Computed values

When bismuth sodium titanate (NaBiTi₂O₆) (R3) (uniaxial strain ∥ [0001]: +1.6%) is calculated with r²SCAN, the low-frequency dielectric constant is 73. Experiment gives unstrained Bi0.5Na0.5TiO3 (alloy, rhombohedral perovskite, R3c) a static permittivity of 525 (ceramic, at 1 MHz).

When BiAl₃O₆ (Cm) is calculated with GGA-PBEsol, the computed band gap E_g is 1.4 eV.

When GeBiSbTe₄ (P2) ((001) biaxial strain, ε = -2.4%) is calculated with GGA-PBE, the elastic strain energy is 5.658 meV per atom and the mean in-plane normal stress in the tension-positive convention is -1.105 GPa.

When Sn₃Ge₅ (Cm) (shear strain of +4.5% between the [010] and [100] directions) is calculated with PET-OMat-S (machine-learned potential), the elastic strain energy is 4.139 meV per atom and the σ_shear is 1.045 GPa.

When InAl₃O₆ (Cm) is calculated with GGA-PBE, the conduction-band effective mass is 0.33 m₀.

We ran r²SCAN on Cs₂AgTaS₄ (Fddd) and found that its cell volume per atom is 33 Å³/atom. Measurements on it find a volume of 32.40 Å³/atom (diffraction).

When B₂NP (R3m) is calculated with RPBE, the computed smallest valence-to-conduction band gap at the same k-point is 1.413 eV.

When Co₃NiSi₈ (Cmmm) (under 5 GPa) is calculated with GGA-PBE, the mean density of states in a window of roughly ±0.4 eV centred on E_F is 0.249 states/eV per atom.

We ran MACE-MPA-0 (machine-learned potential) on AgInSe2 (P3m1) and found that its cell volume per atom is 29 Å³/atom. Measurements on AgInSe2 (I-42d) find a volume of 27.27 Å³/atom (diffraction).

We ran GGA-PBEsol on WFeCu₂Sb₂ (P4mm) and found that its cell volume per atom is 16 Å³/atom.

When a sheet of W3Se5S (+2% biaxial strain in its plane) is calculated with revPBE, the elastic strain energy is 10.49 meV per atom and the average in-plane stress σ_2D (+ tensile, − compressive) is 2.650 N/m.

We ran GGA-PBE on Si₃C (P-4m2) and found that its bulk modulus is 122 GPa.

When InAs (P63/mmc) is calculated with PET-OMat-S (machine-learned potential) (remark: without LO-TO splitting), the highest Γ-point phonon frequency is 132 1/cm. Experimentally, InAs (zinc blende, F-43m) has a highest zone-centre phonon of 218.7 cm⁻¹ (300 K, micro-Raman backscattering).

When LaMnSi₂ (Cmcm) (under biaxial strain of -3% in the (100) plane, other dimensions fixed) is calculated with LDA, the mean density of states in a window of roughly ±0.2 eV centred on E_F is 0.582 states/eV per atom, the DOS spin polarization near E_F is -17.58 % and the largest single-site spin moment (m_max) is 1.502 Bohr magnetons. Measurements on unstrained LaMnSi2 (TbFeSi2 type, Cmcm) find an ordered moment of 2.07 μB (for Mn, neutron diffraction).

When HfPtS4 (P2/m) is calculated with rev-vdW-DF2, the mean Hf-site bond distance (CN = 6) is 2.541 Å.

When tetragonal germanium disulfide (I-42d) ((110) biaxial strain, ε = -1.5%) is calculated with PBE+D3(BJ), the conduction-band effective mass is 0.69 m₀.